First-principles data

Crystal & Symmetry & Case & Theory & Onset of strong absorption (10 per μm) [eV] & Reflectance at 589 nm [%] & Refractive index at 589 nm & Extinction coefficient at 589 nm & Refractive index at 193 nm & Extinction coefficient at 193 nm & observed \\
\hline
2H-WTe2 & P63/mmc & - & LDA & 1.391 & 47.00 & 4.747 & 1.671 & 1.584 & 1.973 & - \\
AgAlS$_{2}$ & R3m, rhombohedral & - & SCAN & 3.190 & 23.43 & 2.876 & 0.002 & 2.830 & 1.857 & AgAlS2 (chalcopyrite, I-42d): refractive index = 2.3 \\
wolframite-type MgMoO$_{4}$ & P2/c, monoclinic & - & rMGGAC & 3.390 & 17.93 & 2.469 & 0.000 & 1.558 & 0.847 & MgMoO4 (C2/m): refractive index = 1.82 (powder, at 589 nm, least principal value, grain immersion in white light) \\
La$_{2}$AlGaO$_{6}$ & R-3, rhombohedral & - & GW (G0W0@PBE) & 7.025 & 11.02 & 1.994 & 0.000 & 2.417 & 0.000 & - \\
Pb$_{3}$Be$_{3}$S$_{2}$Se$_{4}$ & Cm, monoclinic & +0.75% [010] uniaxial strain & PBEsol & 1.831 & 33.39 & 3.611 & 0.650 & 1.635 & 2.074 & - \\
Cs2Eu2PAs & P4mm & - & r²SCAN & 2.360 & 23.11 & 2.803 & 0.345 & 1.168 & 1.044 & - \\
YBiC$_{3}$N$_{6}$ & Cm, monoclinic & - & HSE06 & 3.334 & 18.21 & 2.489 & 0.000 & 1.970 & 1.238 & - \\
SnGe$_{2}$SiSe$_{8}$ & P-4, tetragonal & - & LDA & 1.820 & 38.39 & 3.866 & 1.193 & 1.679 & 2.205 & - \\
CdGeP$_{2}$ chalcopyrite & - & (110) plane strained biaxially by +2.4%, remaining dimensions unchanged & PBEsol & 1.565 & 42.68 & 3.832 & 1.842 & 1.224 & 2.441 & unstrained CdGeP2 (chalcopyrite, I-42d): refractive index = 3.15 (at 10600 nm) \\
Ca3CdS4 & Pmmm & - & r²SCAN & 3.649 & 18.14 & 2.484 & 0.000 & 2.342 & 1.700 & - \\
BaHfS$_{3}$ & R-3, rhombohedral & - & PBEsol & 2.644 & 26.51 & 3.123 & 0.000 & 2.159 & 1.945 & - \\
ScBiO$_{4}$ & Cmmm, orthorhombic & - & evGW0@r²SCAN & 3.462 & 14.71 & 2.245 & 0.001 & 2.201 & 0.518 & - \\
Ag2 Be1 Ge1 S1 Te3 & P1, triclinic & - & r²SCANh & 2.038 & 38.47 & 4.132 & 0.724 & 2.085 & 2.042 & - \\
ordered Sc$_{2}$Te$_{0.5}$Se$_{2.5}$ & C2, monoclinic & - & HSE03 & 2.027 & 38.80 & 4.189 & 0.673 & 1.619 & 1.891 & - \\
CdHg$_{3}$Zn$_{3}$Te$_{7}$ & R3m, rhombohedral & - & r²SCAN & 1.902 & 34.12 & 3.639 & 0.758 & 1.646 & 2.240 & - \\
Bi$_{2}$S$_{3}$ & P2$_{1}$/m, monoclinic & using the Bi$_{2}$Se$_{3}$ cell parameters & HSE06 & 2.470 & 33.97 & 3.790 & 0.131 & 0.983 & 1.591 & - \\